First-principles data

V5Al [Cmmm], under 20 GPa pressure
functional: HISS
volume: 12.2 Å³ per atom

rocksaline MgMoN2, +2.4% equibiaxial strain in (11-20)
functional: SCAN
theoretical band gap: 0.94 eV

AgPbSeF [P4/nmm], -1.5% biaxial strain in the (001) plane, other dimensions held
functional: r2SCAN
mean distance to the nearest neighbour: 2.647 Å
shortest distance from F to its first shell of neighbours: 2.526 Å
longest distance from F to its first shell of neighbours: 2.526 Å

CdZn2TeSe2 [Cm]
functional: r2SCAN
volume: 26.5 Å³ per atom

ε-tantalum nitride [P-62m]
functional: LDA
volume: 11.1 Å³ per atom
observed: volume 11.34 Å³/atom (diffraction)

titanium nitride (TiN) [P-6m2]
functional: HSE06
theoretical band gap: 0.00 eV
observed: TiN (rock-salt (B1), Fm-3m): band gap 0 eV (a metal, no gap)

ZrCo4Sn [F-43m]
functional: r2SCAN
volume: 13.9 Å³ per atom

Zn2HfSiO6 [R3]
functional: PBEsol
formation energy: -2.41 eV per atom

SrLa2Ga3 [P4/mmm]
functional: HSE06
density of states within about 0.2 eV of the Fermi level: 0.417 states/eV per atom
shear modulus (Hill average): 29.42 GPa
Young's modulus (Hill average): 72.62 GPa
elastic constant C11: 69.92 GPa
elastic constant C12: 38.55 GPa
elastic constant C13: 28.92 GPa

SiHF3 [Cmc21]
functional: HSE06+D3
volume: 15.7 Å³ per atom

CoPb2 [I4/mcm]
functional: LDA
elastic Debye temperature: 214.4 K

SrCaTe2 [R3m]
functional: MS0
energy relative to the P4/mmm structure: 56.11 meV/atom